DFT (PBE) gives HfTa$_{2}$NbC$_{4}$ (No. 65) (under uniaxial strain of -3% in the [100] direction) a V/N of 11.3 Å³/atom. r2SCAN meta-GGA gives TiTa$_{2}$NbC$_{4}$ (No. 10) a V/N of 11.0 Å³/atom. DFT (PBEsol) predicts that Ge$_{7}$C (No. 8) has a V/N of 19.8 Å³/atom. DFT (PBEsol) predicts that TiSiC$_{2}$ (No. 186) (at 4 GPa) has a V/N of 11.4 Å³/atom. DFT (PBEsol) gives WAg (No. 65) a V/N of 16.0 Å³/atom. DFT (PBEsol) predicts that ordered Ba$_{0.75}$Sr$_{0.25}$Si$_{2}$ (No. 155) (under biaxial strain of -1.6% in the (11$\bar{2}$0) plane) has a V/N of 23.6 Å³/atom. r2SCAN+rVV10 gives LuN (Fm-3m) a V/N of 13.1 Å³/atom. Measurements on it find a volume of 13.53 Å³/atom (diffraction). DFT (PBE) gives Sr$_{2}$RuZrO$_{6}$ (No. 123) a V/N of 13.6 Å³/atom. PET-OMAD-S (machine-learned potential) predicts that indium(II) telluride (InTe) (No. 71) has a V/N of 29.0 Å³/atom. In the lab, InTe (Fm-3m) shows a volume of 29.22 Å³/atom (diffraction). DFT (PBEsol) gives ordered Hf$_{0.25}$Ti$_{0.75}$O$_{2}$ (No. 65) (under biaxial strain of +1% in the (001) plane) a V/N of 11.0 Å³/atom. r2SCAN meta-GGA gives ordered Sc$_{0.75}$Al$_{0.25}$N (No. 65) a V/N of 10.7 Å³/atom. DFT (PBEsol) predicts that Au$_{4}$NBr (No. 215) has a V/N of 22.1 Å³/atom. PBE+D3(BJ) predicts that InGa$_{2}$Al$_{2}$As$_{5}$ (No. 119) (under biaxial strain of +3% in the (001) plane) has a V/N of 24.6 Å³/atom. DFT-LDA gives NbMoN2 (P-3m1) (-3% uniaxial strain along [0001]) a V/N of 9.9 Å³/atom. MACE-MPA-0 (machine-learned potential) predicts that KTi2CP (P4mm, no. 99) has a V/N of 21.5 Å³/atom. DFT-LDA gives dicobalt boride (Co$_{2}$B) (No. 140) a V/N of 8.1 Å³/atom. Experiment gives it a volume of 8.85 Å³/atom (diffraction).